First-principles data

SnCoLa (space group Pnma, orthorhombic) by r2SCAN meta-GGA → volume 23 Å3/atom
TlOsCl6 (space group F-43m) by r2SCAN meta-GGA → volume 29 Å3/atom
AlNaF₄ (space group Cmcm, orthorhombic) by r2SCAN0 → volume 12 Å3/atom; vs experimental value: volume = 11.86 Å³/atom (293 K, diffraction)
AgSrSF (space group P4/nmm, tetragonal) by r2SCANh → volume 19 Å3/atom
AlCr (space group Pm3̄m, cubic) by r2SCAN meta-GGA → volume 15 Å3/atom
β-MgCl₂ (space group P3̄m1, trigonal) by vdW-DF-cx → volume 23 Å3/atom; vs experimental value: volume = 22.68 Å³/atom (diffraction)
InBr₂ (space group I4₁/a, tetragonal) by r2SCAN meta-GGA → volume 36 Å3/atom
VS (space group Pnma) by DFT (PBE) → volume 14 Å3/atom; vs experimental value: volume = 14.11 Å³/atom (diffraction)
CaLiSb (space group Pnma, orthorhombic) by r2SCAN meta-GGA → volume 25 Å3/atom
AgBa₂Sb (space group Fm3̄m, cubic) by HSEsol → volume 35 Å3/atom
Ru₂BaO₆ (space group P3̄1m, trigonal) by r2SCAN meta-GGA → volume 15 Å3/atom
BiAuCa (space group P6₃mc, hexagonal) by r2SCAN meta-GGA → volume 26 Å3/atom; vs experimental value: BiAuCa (F-43m): volume = 26.80 Å³/atom (diffraction)
TiSCl (space group I4̄m2, tetragonal) by r2SCAN meta-GGA → volume 21 Å3/atom
Hf3Ta2Ir3 (space group P63/mcm) by DFT (PBEsol) → volume 18 Å3/atom
CuLi₅N₂ (space group P6/mmm, hexagonal) by r2SCAN meta-GGA → volume 11 Å3/atom
TaBa₂O₃N (space group Pnma, orthorhombic) by r2SCAN meta-GGA → volume 19 Å3/atom
GaCuI₄ (space group I4̄, tetragonal) by HSEsol → volume 36 Å3/atom; vs experimental value: volume = 35.91 Å³/atom (diffraction)
Li3InGe2 (space group I41/amd) by r2SCAN meta-GGA → volume 17 Å3/atom
IrLi₄O₄ (space group P2/m, monoclinic) by r2SCAN meta-GGA → volume 9 Å3/atom
FeCo4 (space group P63/mmc) by r2SCAN meta-GGA → volume 11 Å3/atom
CaRbCl₃ (space group Pnma, orthorhombic) by DFT (PBE) → volume 31 Å3/atom
OsRe₂Ti (space group Cmcm, orthorhombic) by r2SCAN meta-GGA → volume 15 Å3/atom
FeLiH₃ (space group Pm3̄m, cubic) by r2SCAN meta-GGA → volume 7 Å3/atom
SnAs₂S (space group Pmn2₁, orthorhombic) by vdW-DF-cx → volume 23 Å3/atom